First-principles data

Crystal & Symmetry & Case & Theory & Remark & Result & measured \\
\hline
cerussite (lead carbonate) & Pnma, no. 62 & (112) slab & r²SCAN & - & surface energy per unit area 0.31 J/m² & - \\
Al5 Co2 Fe2 Ni1 & R-3m, no. 166 & - & r²SCAN & - & ρ_calc 6.19 g/cm3; ΔE vs. competing phases 33 meV/atom; cohesive energy 4.56 eV per atom; electronic density of states at the Fermi level N(EF) 0.21 per eV per atom & - \\
barium metatantalate & Cmcm, no. 63 & - & DD-r2SCANH with spin-orbit coupling & - & excess of the smallest direct bandgap over the fundamental bandgap at the DD-r2SCANH level 0.08 eV & - \\
O3 Re1 Tl1(100) & C2/c, no. 15 & - & r²SCAN & - & workfunction 3.21 eV & - \\
Ba1 Hf2 Na6 O20 Ti6 & R-3, no. 148 & - & r2SCAN+U & - & ΔHf -3.05 eV per atom & - \\
Al1 Ni1 Y1(101) & Pnma, no. 62 & - & RPBE & - & N adsorption energy (RPBE) -1.38 eV & - \\
CaMgNi4 & F-43m & - & r²SCAN & - & theoretical energy gap 0.00 eV & - \\
RaPd5 & P6/mmm & - & r²SCAN & - & weighted surface energy γ̄ (Wulff shape) 1.20 J/m²; dominant facet family's share of the equilibrium crystal shape (ECS) area 31 %; equilibrium morphology flatness 1; elongation of the Wulff polyhedron 1.16; ECS sphericity 0.97; formation energy of a 5 nm nanoparticle -0.116 eV per atom & - \\
Y2Cu2O5 & Pnma & - & HSE & - & volume 13.8 Å3/atom & volume = 13.77 Å³/atom (diffraction) \\
Ag1 Cl3 Ga1 H2 Si3 & C2/m, no. 12 & - & HSE & - & theoretical energy gap 2.24 eV & - \\
B4 Os3 & P63/mmc, no. 194 & - & r²SCAN & - & net magnetic moment μ 0.00 μB per atom & - \\
Pr2SiO4Te & Pbcm & start: r²SCAN & GW (G0W0@r2SCAN) & 4f levels left out & theoretical energy gap 3.69 eV & - \\